DFT results

- fcc calcium metal, under 1.5 GPa: DFT-LDA atomic volume 35 Å3/atom; vs experimental value: Ca (Fm-3m) at ambient pressure: volume 43.63 Å³/atom (299 K, diffraction)
- yttrium hypocarbide in #166, (0001)-plane biaxial strain: +1.5%: GGA-PBE atomic volume 24 Å3/atom; vs experimental value: unstrained Y2C (R-3m): volume 22.71 Å³/atom (diffraction)
- Zn2STe in #115: PBE+U atomic volume 24 Å3/atom
- D022 titanium trialuminide in #139, uniaxially strained by +2% along [110]: GGA-PBE atomic volume 16 Å3/atom
- rock salt cadmium monoxide: GGA-PBEsol atomic volume 13 Å3/atom; vs experimental value: volume 12.94 Å³/atom (diffraction)
- magnesium selenide in #36: PET-OMAD-S (machine-learned potential) atomic volume 26 Å3/atom
- L12 SnPt3 in #221, (001)-plane biaxial strain: +1%: r2SCAN+SOC atomic volume 16 Å3/atom; vs experimental value: unstrained SnPt3 (Pm-3m): volume 16.00 Å³/atom (diffraction)
- B2 RuAl in Pm-3m, +1.6% biaxial strain in the (001) plane: optB88-vdW atomic volume 14 Å3/atom; vs experimental value: unstrained RuAl (Pm-3m): volume 13.39 Å³/atom (diffraction)
- TiNiSi in F-43m, at 10 GPa: PET-OMat-S (machine-learned potential) atomic volume 14 Å3/atom; vs experimental value: TiNiSi (Pnma) at ambient pressure: volume 13.19 Å³/atom (diffraction)
- Zr2CN in #187: SevenNet-l3i5 (machine-learned potential) atomic volume 13 Å3/atom
- antifluorite Li2S in Fm-3m, -1% uniaxial strain along [111]: PET-OMAD-S (machine-learned potential) atomic volume 15 Å3/atom; vs experimental value: unstrained Li2S (Fm-3m): volume 15.62 Å³/atom (diffraction)
- SnSi3 in #115: GFN1-xTB (tight binding) atomic volume 24 Å3/atom
- magnesium carbodiimide in #166: MACE-MPA-0 (machine-learned potential) atomic volume 12 Å3/atom
- Be2MgN2 in #164: GGA-PBEsol atomic volume 8 Å3/atom; vs experimental value: volume 7.70 Å³/atom (diffraction)
- LaCuO2 in #12: GGA-PBEsol atomic volume 18 Å3/atom; vs experimental value: LaCuO2 (R-3m): volume 18.10 Å³/atom (diffraction)
- BeLiP in #129: DFT-LDA atomic volume 12 Å3/atom; vs experimental value: volume 13.15 Å³/atom (diffraction)
- VTiC2 in #166: r2SCAN meta-GGA atomic volume 9 Å3/atom
- CaPd5 in P6/mmm: PET-OMAD-S (machine-learned potential) atomic volume 17 Å3/atom; vs experimental value: volume 16.15 Å³/atom (diffraction)
- CsCl-type AgMg: GGA-PBE atomic volume 19 Å3/atom; vs experimental value: volume 18.00 Å³/atom (diffraction)
- tantalum monophosphide in #187: rev-vdW-DF2 atomic volume 16 Å3/atom
- Mo in Im-3m, at 7.5 GPa: r2SCAN meta-GGA atomic volume 15 Å3/atom; vs experimental value: Mo (Im-3m) at ambient pressure: volume 15.58 Å³/atom (diffraction)
- layered RhLiO2: PW91 atomic volume 10 Å3/atom
- sphalerite-type cadmium(II) selenide, (111)-plane biaxial strain: +2.4%: DFT-LDA atomic volume 28 Å3/atom; vs experimental value: unstrained CdSe (P63mc): volume 28.05 Å³/atom (diffraction)
- antifluorite dimagnesium silicide: GGA-PBE atomic volume 21 Å3/atom; vs experimental value: volume 21.34 Å³/atom (diffraction)